Calculated properties

When C14 Laves phase Fe2Nb ((0001) plane strained biaxially by -1.5%) is calculated with MEAM (force field), the energy relative to the unstrained cell is 5.098 meV/atom and the mean in-plane stress, positive in tension is -4.123 GPa. In experiments on unstrained CoFe2O4 (Fd-3m), the density is 5300 kg/m³ (literature input to plate model). When cobalt ferrite in Fd-3m ((001) plane strained biaxially by +1.5%) is calculated with GGA-PBEsol, the density is 6.004 g/cm³, the mean distance to the nearest neighbour is 1.901 Å, the shortest distance from Co to its first shell of neighbours is 1.895 Å, the longest distance from Co to its first shell of neighbours is 1.895 Å and the strain normal to the (001) plane is -2.203 %. When SnSi5 in P2_1/m ((001) plane strained biaxially by -1%) is calculated with HSE03, the calculated band gap is 0.49 eV. When a sheet of MoTiSe4 (on the lattice of HfTiSe4) is calculated with GGA-PBEsol, the mean distance to the nearest neighbour is 2.573 Å, the height between the outermost atoms is 3.066 Å and the mean distance from the Mo site to its 6 nearest neighbours is 2.578 Å. We ran LDA (VWN) on WMoTi2CN in Imm2 ((001) plane strained biaxially by +1.5%) and found that its density of states within about 0.2 eV of the Fermi level is 0.878 states/eV per atom. We ran GGA-PBEsol on TaNbP2 in P-6m2 and found that its density of states within about 0.2 eV of the Fermi level is 0.592 states/eV per atom, its mean Fermi velocity is 3.536 10⁵ m/s, its shear modulus (Hill average) is 65.91 GPa, its Young's modulus (Hill average) is 177.5 GPa, its elastic constant C11 is 254.4 GPa and its elastic constant C12 is 142.2 GPa. We ran MACE-MPA-0 (machine-learned potential) on FeCr2AuO4 in C2/m and found that its volume is 12.1 Å³/atom. When AlCo2Mo in Fm-3m ([001] axis strained uniaxially by +1.5%) is calculated with LDA, the volume is 11.9 Å³/atom. We ran revPBE on Pb3CdSTe3 in Pmm2 and found that its calculated band gap is 0.56 eV. When GaInN2 in P-4m2 (biaxially strained by -3% in the (001) plane, cell otherwise fixed) is calculated with r²SCAN, the energy relative to the unstrained cell is 29.55 meV/atom and the mean in-plane stress, positive in tension is -12.33 GPa. When ZrMgS3 in P1 is calculated with MACE-MPA-0 (machine-learned potential), the lowest optical phonon at the zone centre (negative if imaginary) is 50.99 cm⁻¹. When InScY2N4 in R3m ((0001) plane strained biaxially by -1.5%) is calculated with GGA-PBEsol, the calculated smallest direct gap is 1.292 eV. We ran GGA-PBEsol on SnSiO4 in Cmmm ((001) plane strained biaxially by -1.5%) and found that its energy relative to the unstrained cell is 6.321 meV/atom and its mean in-plane stress, positive in tension is -6.651 GPa. We ran Tersoff (force field) on cubic gallium monoarsenide ([001] axis strained uniaxially by -2%) and found that its lowest optical phonon at the zone centre (negative if imaginary) is 349.0 cm⁻¹. We ran PBE0@PBE on HfZnO3 in R3c (strained +4.5% in shear between [11-20] and [0001]) and found that its calculated band gap is 6.19 eV. When W4MnFeB4 in P4/m is calculated with r²SCAN, the net magnetic moment is 0.45 μB/atom. When NbTiO4 in P-4m2 (at p = 3 GPa) is calculated with HSE, the calculated band gap is 0.00 eV. Experimentally, unstrained VC (Fm-3m) has a Poisson's ratio of 0.22 (298 K). We ran GGA-PBEsol on vanadium(IV) carbide in Fm-3m (constrained to the TiC lattice) and found that its elastic constant C44 is 164.2 GPa, its Poisson's ratio (Hill average) is 0.174, its longitudinal speed of sound in a polycrystal is 8.701 km/s, its transverse speed of sound in a polycrystal is 5.468 km/s and its elastic Debye temperature is 834.3 K. When AlInBN3 in P3m1 is calculated with r2SCAN+rVV10, the hole mass (harmonic mean over directions) is 0.580 m_e. Experimentally, unstrained Ba2HfS4 (I4/mmm) has a = 4.834, c = 15.842 Å (powder X-ray diffraction). We ran GGA-PBE on Ba2HfS4 in I4/mmm (-1.5% biaxial strain in the (100) plane) and found that its lattice constant c is 15.55 Å, its density is 5.081 g/cm³, its mean distance to the nearest neighbour is 2.647 Å, its longest distance from Ba to its first shell of neighbours is 3.513 Å and its strain normal to the (100) plane is 0.704 %. As measured, TiO2 (anatase, I41/amd) at ambient pressure has a smallest direct gap of 3.98 eV (experiment quoted from earlier work). When anatase (titanium(IV) oxide) (at p = 4 GPa) is calculated with GW (G₀W₀@PBE), the calculated smallest direct gap is 3.987 eV. We ran GGA-PBE on palladium ditelluride in Pa-3 (at p = 3 GPa) and found that its lowest optical phonon at the zone centre (negative if imaginary) is 57.43 cm⁻¹. We ran HSE06@PBE on WAs2O7 in P2_1/c (biaxially strained by +2.4% in the (010) plane, cell otherwise fixed) and found that its calculated smallest direct gap is 4.309 eV. We ran GGA-PBE on PbRuO3 in Imma and found that its volume is 12.6 Å³/atom. When gallium monotelluride in P6_3/mmc (constrained to the GaSe lattice) is calculated with PBE+D3(BJ), the density of states within about 0.2 eV of the Fermi level is 0.045 states/eV per atom. Measurements on HgTe (F-43m) at ambient pressure find a volume of 33.85 Å³/atom (diffraction). When mercury(II) telluride in P3_221 (at p = 2 GPa) is calculated with rev-vdW-DF2, the volume is 30.1 Å³/atom. We ran r²SCAN on AuMgF3 in Pm-3m and found that its volume is 12.1 Å³/atom. When NiCo2RuSi8 in R3m ((10-10) plane strained biaxially by +1%) is calculated with LAK, the density of states within about 0.4 eV of the Fermi level is 0.297 states/eV per atom. We ran revTPSS on Sn2Mn3Zr3 in P-6m2 and found that its density of states within about 0.2 eV of the Fermi level is 0.885 states/eV per atom, its spin polarisation near the Fermi level is -2.43 % and its largest spin moment on one atom is 3.409 μB. We ran LDA on Sn3Si5 in Cm (at p = 8 GPa) and found that its lattice constant a is 14.72 Å, its lattice constant b is 3.932 Å, its lattice constant c is 6.844 Å, its density is 4.667 g/cm³, its mean distance to the nearest neighbour is 2.381 Å and its mean distance from the Sn site to its 4 nearest neighbours is 2.558 Å. We ran GGA-PBEsol on LuOCl in P4/nmm (remark: doubtful) and found that its hole mass (harmonic mean over directions) is 0.966 m_e. When Ta2ZrC3 in P-3m1 is calculated with revPBE, the density of states within about 0.2 eV of the Fermi level is 0.280 states/eV per atom.